Computed values

Ga2SeSi (I-42d) by r2SCAN+D3(BJ) (remark: doubtful: it includes the strain energy of another functional's geometry) → formation energy from the elements -0.30 eV atom⁻¹
F6NaPtRb (P312) by HSE06 (remark: without LO-TO splitting) → ω_max(Γ) 604 cm-1
Cd5La (P6/mmm) by PBEsol → single-crystal elastic constant C33 114.7 GPa, single-crystal elastic constant C44 38.16 GPa, direction-averaged Drude plasma frequency 3.976 eV, in-plane Drude plasma frequency 3.680 eV, intraband plasma energy for polarisation parallel to the c axis 4.510 eV, directionally averaged resistivity–mean free path product 18.72 10⁻¹⁶ Ω m²
Pb2Sn2Te2SSe (Cm) by PET-OMAD-S (machine-learned potential) → highest Γ-point phonon frequency of the simulation cell 158.9 cm-1, E_mix (ref. Pb2Sn2S3Se and Pb2Sn2Te3Se, both Cm) 16.88 meV per atom
ordered BeS0.2Te0.8 (Imm2) by HSE06 (remark: doubtful: it includes the strain energy of another functional's geometry) → formation energy from the elements -0.58 eV atom⁻¹
Ni2AuCu (P4/mmm) by PET-OMat-S (machine-learned potential) → frequency of the lowest Γ-point optical mode (negative values denote imaginary frequencies) 125.0 cm-1
Bi2In5PSb2 (R3m) by PBEsol → formation energy from the elements 0.00 eV atom⁻¹
F6KNb (Fm-3m) by HSE06 → cell volume per atom 23.7 Å^3/atom; vs observed: F6KNb (P-4c2): volume 16.85 Å³/atom (diffraction)
Ca2AuGa3 (Cm), -2.4% uniaxial strain along [001], other dimensions held by PBEsol → frequency of the lowest Γ-point optical mode (negative values denote imaginary frequencies) 77.94 cm-1
As2Lu3S (P-3m1), same cell size and shape as Sc3As2S by r2SCAN → mean NN distance 2.688 angstrom, average Lu-site bond length (6 nearest neighbors) 2.697 angstrom
Al2C3Ta (P-3m1), (10-10) biaxial strain, ε = +2% by MACE-MPA-0 (machine-learned potential) → frequency of the lowest Γ-point optical mode (negative values denote imaginary frequencies) 59.94 cm-1
SrF2 (Pnma) by PBEsol → bulk modulus B0 71 GPa; vs observed: bulk modulus 74 GPa (powder, diamond-anvil X-ray diffraction)
Ba2PdCuP2 (P-6m2) by PBEsol → frequency of the lowest Γ-point optical mode (negative values denote imaginary frequencies) 67.85 cm-1, phonon contribution to the basal-plane electrical resistivity at 300 K 19.50 μΩ cm, c-axis ρe-ph at 300 K 6174 μΩ cm, e-ph coupling constant 0.270, electronic mean free path at T = 300 K 11.09 nm
ordered Sn0.5Ge1.5C (P3m1), (0001) biaxial strain, ε = -0.8% by HSE06 → cell volume per atom 16.6 Å^3/atom
W3Si2Ge4 (C2) by HISS → highest Γ-point phonon frequency of the simulation cell 382.9 cm-1, E_mix (ref. WSi2 and WGe2, both P6222) 25.52 meV per atom
Sn2C3Si3 (Cmm2) by LDA (remark: doubtful: it includes the strain energy of another functional's geometry) → formation energy from the elements 0.63 eV atom⁻¹